Computed values

BiGeTe<sub>3</sub> in P-31m by HSE06 with spin-orbit coupling → calculated energy band gap 0.08 eV
pyrochlore Mn<sub>2</sub>Sc<sub>2</sub>O<sub>7</sub> by DFT-r2SCAN → calculated energy band gap 2.08 eV
Ti<sub>2</sub>Pt<sub>3</sub> in Cmcm by DFT-r2SCAN → calculated energy band gap 0.00 eV
CdZn<sub>3</sub>O<sub>4</sub> in I-42m by DFT-HSE06 → calculated energy band gap 1.89 eV [lab value: CdZn3O4 (alloy, P63mc): band gap 2.46 eV (film, near-band-edge luminescence)]
BaMgTe<sub>2</sub>O<sub>7</sub> in Ama2 by HSE06+D3 → calculated energy band gap 4.09 eV
Na<sub>2</sub>AuAs in Cmcm by DFT-HSE06 → calculated energy band gap 0.63 eV
ZnGaAlO<sub>4</sub> in Imma by DFT-HSE06 → calculated energy band gap 5.10 eV
Lu<sub>2</sub>TiO<sub>5</sub> in Cmcm, start: r²SCAN by GW (G₀W₀@r2SCAN) → calculated energy band gap 5.32 eV